DFT results

With r2SCAN, we obtain for Pb₃ZrTi₂O₉ (Pmm2, #25) a volume of 13.6 Å³/atom.
Calculations on OsMo₇S₁₆ (Amm2, #38) with r²SCAN+rVV10 yield a bulk modulus of 56 GPa.
Calculations on EuCu (Pnma) with r²SCAN+rVV10 yield a shear modulus of 18 GPa and a Young's modulus of 48 GPa.
With the study of a defect (r²SCAN+rVV10, against HSE06's band edges), we obtain for an Ag interstitial in MgCdGe₂As₄ (I4̄, #82) a defect's formation energy in mid-gap, under the growth that favours it of 1.40 eV and an interstitial's formation energy in mid-gap, from its element of 1.40 eV.
With DD-r²SCANH with spin-orbit coupling, we obtain for HgCd₂O₃ (R3̄m, #166) a calculated band gap of 1.76 eV.
Experimentally, KBiS2 (R-3m) has a band gap of 1.55 eV (powder, diffuse reflectance). With HSE06 with spin-orbit coupling, we obtain for alpha-NaFeO2-type KBiS₂ a calculated band gap of 1.53 eV.
Calculations on Ca₂LaGeN (P4/mmm, #123) with r2SCAN yield a density of 4.40 g/cm³, an energy above competing phases of -26 meV/atom, a cohesive energy of 4.43 eV/atom and a states at Fermi level of 0.02 per eV per atom.
With PBEsol, we obtain for Nb2C (P-3m1) a net moment of 0.00 μB/atom.
With r2SCAN, we obtain for MgZnTi2O6 (R3) an energy of formation of -2.95 eV/atom.
With r2SCAN, we obtain for Hf₂CoAl₃ (P6₃/mmc, #194) a largest atomic moment of 1.20 μB, a magnetisation of 0.21 T, a size of the spin polarisation at Fermi level of 68 % and a lead of parallel spins over the best other order of 43 meV per magnetic atom.
Calculations on Sr₂SnSe₄ (Ama2, #40) with DD-r²SCANH with spin-orbit coupling yield a calculated band gap of 3.33 eV.
With r2SCAN, we obtain for the (11-20) surface of HgInAsSe (R3m) a surface energy of 0.36 J/m2.
With r2SCAN, we obtain for CuZr4Se4S4 (F-43m) a calculated band gap of 0.00 eV.
With r2SCAN, we obtain for the (001) surface of Y3NiPt (P21/m) (no spin) a work function of 2.92 eV.
With r2SCAN, we obtain for Nd2O2S (P-3m1) (remark: 4f moments left out) a net moment of 0.00 μB/atom.
With G₀W₀@r²SCAN (with r²SCAN's spin-orbit coupling added), we obtain for Rb₄Au₆Se₃S₂ (P6̄2c, #190) a calculated least direct gap by G0W0 with spin-orbit coupling of 2.75 eV and a calculated excess of the least direct gap over the band gap by G0W0 with spin-orbit coupling of 0.00 eV.
With r²SCAN+rVV10, we obtain for Cu2CdGeSe4 (Pmn21) an energy of formation of -0.40 eV/atom.
With r²SCANh, we obtain for Ge₂₃SiO₄₈ (C2, #5) a net moment of 0.00 μB/atom.
Calculations on ScSiTe₃ (P3̄1m, #162) with r²SCAN with spin-orbit coupling yield a linear coefficient of the conduction edge's spin splitting in r2SCAN of 0.00 eV Å, a share of Rashba's pattern in the conduction edge's spins in r2SCAN of 0.00 % and a valley splitting of the valence edge in r2SCAN of 0.000 meV.
With r²SCAN+rVV10, we obtain for an Ag₃BiTe₄(201) slab (C2/m, #12) a surface energy of 0.37 J/m2.
With HSEsol, we obtain for hexagonal FeInO₃ (P6₃/mmc, #194) an energy of formation of -1.74 eV/atom.
Calculations on an Y₃CBi(110) slab (Pm3̄m, #221) with r2SCAN yield a work function of 2.84 eV.
With r2SCAN, we obtain for Nb₅Pd (Cmmm, #65) a shear modulus of 61 GPa and a Young's modulus of 166 GPa.
Calculations on BaMgPF (P4/nmm, #129) with r²SCAN+U ΔSCF yield a Stokes shift of Ce³⁺ of 0.23 eV.